DFT results

With r2SCAN+rVV10, we obtain for Zr3Ge3N8 in P-6 an electron effective mass m* of 0.34 m₀. With AM05, we obtain for MgCu2-type ThRu2 (+1% biaxial strain in the (001) plane) (remark: doubtful: the average over energy may be far from the value at the Fermi level itself, and can even change the other way) an average DOS within approximately ±0.2 eV of the Fermi level of 1.220 states/eV per atom. Calculations on Ge3 N8 Si3 in R3 with PBEsol yield a lowest Γ-point phonon frequency excluding acoustic modes (imaginary reported as negative) of 171.5 cm^-1, a mean clamped-ion dielectric constant of 5.175, a directionally averaged long-wavelength refractive index of 2.275 and a birefringence (ne − no) of 0.011. With GFN1-xTB (tight binding), we obtain for diamond cubic Si in Fd-3m (remark: without LO-TO splitting) a maximum zone-center phonon frequency (no LO-TO splitting) of 439 cm^-1. In experiments on it, the highest zone-centre phonon is 520 cm⁻¹ (Raman scattering). Calculations on Ga2Al2P3As in Pm with rSCAN yield an electron effective mass m* of 0.37 m₀. With SevenNet-0 (machine-learned potential), we obtain for Nb3 O8 W1 in C2/m (remark: doubtful: it relaxed to a cell whose proportions differ from the given one's by over 8%) a lowest Γ-point phonon frequency excluding acoustic modes (imaginary reported as negative) of -124.8 cm^-1. With PBEsol, we obtain for Al1 As1 In1 N1 in P3m1 an average volume per atom of 18.6 Å³ per atom. Calculations on Al1 Ga1 P2 in Cm (-1.2% uniaxial strain along [010]) with mBJ (remark: doubtful: the k-points may have missed a band edge, or a crossing of bands) yield an electron effective mass m* of 0.38 m₀. With PBE, we obtain for Cd1 Cl3 K1 in Pm-3m a computed band gap Eg of 1.85 eV. With vdW-DF-cx, we obtain for Ga4 N3 Sb1 in P-43m an average volume per atom of 15.5 Å³ per atom. Calculations on Ge1 Si1 Ti1 in Fdd2 with WC yield an average DOS within approximately ±0.2 eV of the Fermi level of 0.373 states/eV per atom. With PBE, we obtain for Hf1 La2 O6 Pb1 in R-3 a density of 7.597 g/cm3, an avg. NN distance rNN of 2.202 angstrom, an a-axis lattice constant of 6.211 angstrom, a unit-cell parameter c of 14.91 angstrom and a mean bond length between the Hf site and its 6 nearest neighbours of 2.104 angstrom. Calculations on Cl1 Na1 in Fm-3m (on the lattice of NaBr) with PBEsol yield a computed band gap Eg of 4.44 eV. Experimentally, unstrained Cl1 Na1 (Fm-3m) has a band gap of 9.0 eV. Calculations on Co1 F9 Hg3 Rb1 in P-6c2 with PBE+U yield an a-axis lattice constant of 7.010 angstrom and a unit-cell parameter c of 13.11 angstrom. Calculations on Ba2CuCrF8 in Fmmm (+1.5% biaxial strain in the (100) plane) with PBEsol yield a magnetization M of 0.31 μB per atom. With GW (G₀W₀@PBE), we obtain for YTaO4 in P-4m2 (on the lattice of InTaO4) a computed minimum vertical band gap of 4.325 eV. In the lab, unstrained YTaO4 (C2/c) shows an optical gap of 5.0 eV (single crystal, absorption edge from Tauc plots of polarized transmittance). Calculations on W3MoSe5Te3 in P3m1 with LDA (remark: doubtful: it includes the strain energy of another functional's geometry) yield a heat of formation of -0.42 eV per atom. With SCAN, we obtain for Al1 In1 O4 Zn1 in R3m an electron effective mass m* of 0.28 m₀. With PBEsol, we obtain for Au1 Cu1 In8 in C222 (-3% biaxial strain in the (001) plane) an average volume per atom of 22.6 Å³ per atom. Calculations on As1 H1 Li4 in I41/a with LDA yield a computed minimum vertical band gap of 1.356 eV. Calculations on CuAu-ordered AlGaN2 in P-4m2 (+2% biaxial strain in the (001) plane) with LDA yield a computed minimum vertical band gap of 2.889 eV. With AM05, we obtain for Ru4GeSi in P-6m2 a magnetization M of 0.22 μB per atom. Calculations on MgCd2Mn3Te6 in P4/mmm (at 3 GPa) with PBEsol yield an average volume per atom of 23.5 Å³ per atom. Calculations on a freestanding sheet of O2 S3 Se1 Ti1 Zr1 with PBEsol (remark: doubtful) yield an electron affinity of 4.59 eV.